DFT results

Calculations on Cd2Ga4GeAs4Se4 (I-4m2) with r²SCAN+rVV10 yield a calculated density of 5.36 g cm⁻³ and an E_coh of 3.26 eV/atom.
With r²SCAN+U, we obtain for NiTe2O5 (Pnma) a net magnetization of 0.00 Bohr magnetons per atom.
With HSE06, we obtain for InSbSeS2 (Pnma) a calculated min. direct gap of 2.04 eV.
Calculations on AsSF (P2_12_12_1) with r²SCAN+rVV10 yield a net magnetization of 0.00 Bohr magnetons per atom.
Calculations on La3Rh9SiB5 (P-62m) (spin-orbit: if heavy) with isotropic Eliashberg theory in r²SCAN yield a r2SCAN-based isotropic Migdal–Eliashberg critical temperature corrected for spin-orbit interaction where applicable of 3.5 K.
With r²SCAN, we obtain for Mg2Ti3C2O3 (R-3m) a modulus of elasticity in shear of 140 GPa and a Young's modulus of 342 GPa.
Calculations on ZnWN2 (P63mc) with HSE06 yield a calculated energy band gap of 0.58 eV.
With r²SCAN, we obtain for Ni3CuZn4 (I4/mmm) an intrinsic resistivity at 300 K of 5.1 uOhm cm.
Calculations on MgInAlS4 (I-4) with r²SCAN+rVV10 yield a calculated density of 2.95 g cm⁻³, an energy above the convex hull of competing phases of 34 meV/atom and an E_coh of 4.13 eV/atom.
With HSE06+D3, we obtain for InSe (indium monoselenide) (P-6m2) a net magnetization of 0.00 Bohr magnetons per atom.
Calculations on the (010) surface of Pd3CuZn5 (C2/m) with r²SCAN yield a vacuum work function of 4.49 eV.
Calculations on AlB2-type vanadium diboride (P6/mmm) (spin-orbit: if heavy) with r²SCAN yield a smallest principal value of the phonon-limited resistivity tensor at 300 K of 6.42 uOhm cm, a resistivity anisotropy ρ_max/ρ_min of 1.43, a r2SCAN Ziman electron-phonon resistivity at 77 K, SOC-corrected where applicable of 0.31 uOhm cm, a temperature coefficient of the phonon-limited resistivity at 300 K (r2SCAN, with any spin-orbit correction) of 0.494 % per K, a r2SCAN Drude scattering time τ of electrons at 300 K, including any SOC correction of 16.0 fs and a plasma frequency ω_p (r²SCAN, with any spin-orbit correction) of 6.16 eV.
Calculations on MgSnN2 (magnesium tin nitride) (R-3m) with HSE06 yield a calculated energy band gap of 3.16 eV. Measurements on MgSnN2 (alloy, Fm-3m) find a band gap of 2.3 eV.
Calculations on Mg3In2GaAs3Se3 (Pm) with r²SCAN yield a heat of formation of -0.89 eV/atom.
Calculations on Ca2AuBi (P2_1/m) (carriers: electrons, per-atom: 0.1) with r²SCAN yield a T_c at 0.1 e/atom electron doping (r2SCAN) of 0.3 K, a T_c (anisotropic, r2SCAN, 0.1 e⁻/atom doping) of 0.3 K, a r2SCAN electron-phonon coupling constant λ at a doping of 0.1 electrons per atom of 0.38 and an Allen-Dynes logarithmic average frequency ω_ln for n-type doping of 0.1 carriers per atom, calculated with r2SCAN of 8.0 meV.
With r²SCAN, we obtain for Zr3TaO3NS4 (P2_1) an incompressibility of 150 GPa.